Simulation summary

According to r2SCAN meta-GGA, ordered Ga1.5Al0.5NP in No. 8 has a calculated E_gap of 0.17 eV.
According to DFT (PBEsol), a 2D form of Bi2SeTe2 (2L, parallel, top-layer Te over bottom-layer Se) has a calculated E_gap of 0.49 eV.
At the PBE+D3(BJ) level, a 2D form of BiSbSTe2 (bilayer, one layer rotated by 180°, Te directly above Sb) shows a calculated E_gap of 0.56 eV.
At the GFN1-xTB (tight binding) level, ordered W0.5Mo0.5SeS in No. 187 (2/2 superlattice) shows a calculated E_gap of 1.35 eV. As measured, W0.5Mo0.5SeS (alloy, P63/mmc) has an optical gap of 1.74 eV (nanostructure, UV-Vis absorbance).
At the HSEsol level, a 2D form of CdF2 (bilayer, one layer rotated by 180°, F directly above Cd) shows a calculated E_gap of 5.22 eV.
At the B3LYP level, ordered Ba0.5Sr0.5CaNCl in No. 160 (2/2 superlattice) shows a calculated E_gap of 2.63 eV.
At the DFT (PBE) level, Ga2In4Sb3As3 in No. 115 (1/1 superlattice) shows a calculated E_gap of 0.00 eV.
According to HSE06 hybrid DFT, a 2D form of LuLaGeI2 (bilayer, parallel stacking, I over I) (remark: doubtful: the run may have ended in a false, metastable or unconverged electronic or spin state) has a calculated E_gap of 0.21 eV.
At the r2SCAN meta-GGA level, Pb2CSi in No. 160 shows a calculated E_gap of 0.00 eV.
At the AM05 level, GaNb2C MAX phase in No. 194 shows a calculated E_gap of 0.00 eV.
According to PBE0@PBE, SnCsBr2Cl in No. 123 has a calculated E_gap of 1.81 eV. As measured, SnCsBr2Cl (alloy, Pm-3m) has a band gap of 2.1 eV (diffuse reflectance).
According to PBE+D3(BJ), a 2D form of MoSeTe (two stacked monolayers, same orientation, selenium over hollow sites) has a calculated E_gap of 0.71 eV.